DFT results

In experiments on Ba2TiO4 (P21/c), the formation enthalpy is -2243 kJ/mol. When beta-barium orthotitanate is calculated with r2SCANh, the ΔH_f is -3.31 eV per atom. In the lab, ZnWO4 (P2/c) shows a formation enthalpy of -1231 kJ/mol (298 K, Kubaschewski's thermochemical tables). When wolframite-type zinc tungstate is calculated with PET-OMATPES (a learned potential that was trained on r2SCAN), at its own relaxed structure and not DFT's, the ΔH_f is -2.10 eV per atom. Measurements on ZnSiAs2 (I-42d) find a formation enthalpy of -92.9 kJ/mol. When chalcopyrite zinc silicon arsenide is calculated with r2SCANh, the ΔH_f is -0.30 eV per atom. Experiment gives P4S3 (Pnma) a formation enthalpy of -155 kJ/mol (298 K, relative to red phosphorus). When alpha-phosphorus sesquisulfide (space group Pnma) is calculated with PBE0 (remark: it relaxed far from the starting structure), the ΔH_f is -0.18 eV per atom. Experiment gives TiRu (Pm-3m) a formation enthalpy of -154 kJ/mol (calorimetry). When CsCl-type TiRu is calculated with r2SCAN+D3, the ΔH_f is -0.85 eV per atom. Experimentally, AlN (P63mc) has a formation enthalpy of -76.1 kcal/mol (298 K, dissociation pressure). We ran vdW-DF-cx on aluminum nitride (AlN) and found that its ΔH_f is -1.54 eV per atom. When LiBa4Ta3O12 (space group P6_3mc) is calculated with RPBE, the ΔH_f is -2.79 eV per atom. In experiments on AlO(OH) (Pnma), the formation enthalpy is -999.4 kJ/mol (diaspore, 298.15 K). When diaspore (AlO(OH)) (space group Pnma) is calculated with DFT-PBEsol, the ΔH_f is -2.39 eV per atom. We ran HSEsol on RbCu2VS4 (space group Ama2) and found that its ΔH_f is -0.95 eV per atom. We ran MS2 on Nb5Ge3 (space group I4/mcm) and found that its ΔH_f is -0.59 eV per atom. Experiment gives ZnSeO3 (phase not stated) a formation enthalpy of -155.9 kcal/mol (298 K). When zinc selenite (ZnSeO3) (space group Pbca) is calculated with DFT (LDA), the ΔH_f is -1.33 eV per atom. When K3B6O10Br (space group R3m) is calculated with DFT (LDA), the ΔH_f is -2.64 eV per atom. Experiment gives PbCl2 (Pnma) a formation enthalpy of -359.4 kJ/mol (C23, 298.15 K). We ran DFT-PBE on cotunnite (lead(II) chloride) (space group Pnma) and found that its ΔH_f is -1.19 eV per atom. We ran vdW-DF2 on CuMnO2 (space group C2/m) and found that its ΔH_f is -1.55 eV per atom. When CdGeP2 (I-42d) is measured, the formation enthalpy is -97.2 kJ/mol. When chalcopyrite cadmium germanium phosphide is calculated with DFT-HSE06, the ΔH_f is -0.16 eV per atom. We ran HSEsol on spinel cadmium chromium selenide and found that its ΔH_f is -0.87 eV per atom.